Computed values

PBEsol+U predicts that phosphorus replacing nitrogen (site 3 of 3) in ordered W₀.₂Mo₀.₈N in P6̄m2, #187 (1 in 20) has a density of states N(E) averaged over approximately EF ± 0.4 eV of 0.535 states/eV per atom.
r²SCAN predicts that Ir₂FeTi₃(110) surface in P4/mmm, #123 (10.3 Å film) has a workfunction of 4.49 eV.
HSE06 predicts that a neutral titanium monovacancy in PdPt₂Ti₂ in P4/mbm, #127 (30-atom cell, from the pure elements) (remark: doubtful: it includes the strain energy of another functional's geometry) has an E_form of 3.42 eV.
r2SCANh gives sodium replacing rubidium in CrLiRb₂Br₆ in P3̄m1, #164 (1 in 6) a calculated max. energy gap near EF of 2.852 eV, a calculated energy gap between occupied and unoccupied states of 2.852 eV, a cell spin magnetic moment of 9 μ_B and a largest local spin magnetic moment μ_spin of 2.992 μ_B.
r2SCAN+D3(BJ) predicts that a 2D form of ScSCl in Pmmn, #59 (2 layers) has a conduction band minimum below the vacuum level of 4.63 eV.
HSE06 gives carbon replacing nitrogen (next to 3 Ta and 3 V) in VNbTa₂N₄ in P6̄m2, #187 (1 in 16) (remark: doubtful: it includes the strain energy of another functional's geometry) a substitution energy of 1.63 eV.
OFR2 gives Zn₂Ni₃Zr in P3̄m1, #164 a density of states N(E) averaged over approximately EF ± 0.4 eV of 0.635 states/eV per atom.
r²SCAN predicts that SnGe3S2TeSe in Cm (remark: doubtful: it includes the strain energy of another functional's geometry) has an E_f of -0.15 eV atom⁻¹.
PBEsol predicts that sulfur replacing tellurium in AlZnCu₂Te₄ in I4̄2m, #121 (1 in 16) has a density of states N(E) averaged over approximately EF ± 0.4 eV of 0.424 states/eV per atom.
BEEF-vdW gives manganese replacing scandium (site 1 of 3) in Sc₅Mg in P6̄m2, #187 (1 in 20) (remark: doubtful: it includes the strain energy of another functional's geometry) a substitution energy of 0.30 eV.
HSE12s predicts that FeY₂C₂(001) surface in C2/m, #12 (22.5 Å film) has a density of states N(E) averaged over approximately EF ± 0.2 eV of 0.284 states/eV per atom, a spin polarization near the Fermi level of -16.46 % and a largest local spin magnetic moment μ_spin of 2.524 μ_B.
PBEsol gives a neutral nickel-on-niobium antisite defect in AuNiNb₆ in Pm3̄, #200 (32-atom cell) a density of states N(E) averaged over approximately EF ± 0.4 eV of 1.109 states/eV per atom.
HSE03 predicts that neutral nitrogen at an interstitial site in Rh₂Y₃ in R3̄, #148 (30-atom cell) has a density of states N(E) averaged over approximately EF ± 0.4 eV of 0.504 states/eV per atom.
r²SCAN gives NiCoSi(110) surface in Pnma, #62 (8.8 Å film) a net magnetic moment μ of 0.47 μB per atom.
HSE06 gives ilmenite NiTiO3 in R-3 (remark: not the ground state) a calculated max. energy gap near EF of 3.809 eV, a calculated energy gap between occupied and unoccupied states of 3.809 eV and a largest local spin magnetic moment μ_spin of 1.721 μ_B. As measured, it has an ordered moment of 2.25 μB (powder, for Ni, neutron diffraction).
r²SCAN gives chalcopyrite In₀.₅Ga₀.₅Sb(110) surface (11.2 Å film) a calculated direct band gap of 0.778 eV. In experiments on bulk In0.5Ga0.5Sb (alloy, F-43m), the band gap is 0.43 eV.
mBEEF predicts that a neutral zirconium monovacancy (next to 4 S and 2 Se) in a sheet of Zr₃S₂Se₄ (27-atom cell) (remark: doubtful) has a conduction band minimum below the vacuum level of 4.88 eV.
r²SCAN gives FeCaO₂Cl(100) surface in C2/m, #12 (9.4 Å film) (remark: not the ground state) a largest local spin magnetic moment μ_spin of 3.923 μ_B.
rev-vdW-DF2 gives iron replacing tungsten (next to 6 S) in WSSe in P6̄m2, #187 (1 in 8) a substitution energy of 2.60 eV.
SevenNet-0 (machine-learned potential) gives Ru₄VZr₅(110) surface in P4/mmm, #123 (9.1 Å film) a surface energy per unit area of 1.65 J m⁻².
SevenNet-l3i5+D3(BJ) (machine-learned potential) gives AgLaCaTe₃(010) surface in P2₁/m, #11 (6.5 Å film) a surface energy per unit area of 0.91 J m⁻².
r²SCAN predicts that the (11-20) surface of NiAgCu2 in R3m (5.3 Å film) has a nearest-neighbor distance averaged over all atoms of 2.441 angstrom, a slab thickness between the outermost nuclei of 4.386 angstrom and a minimum nearest-neighbour distance of 2.332 angstrom.
r2SCAN+rVV10 gives Ga₂Cu₃NiHf₂(112̄0) surface in P3m1, #156 (10.3 Å film) a calculated VBM–CBM gap of 0.00 eV.
r²SCAN gives AlCu₄Ag₂(112̄0) surface in R3m, #160 (6.8 Å film) a workfunction of 4.26 eV.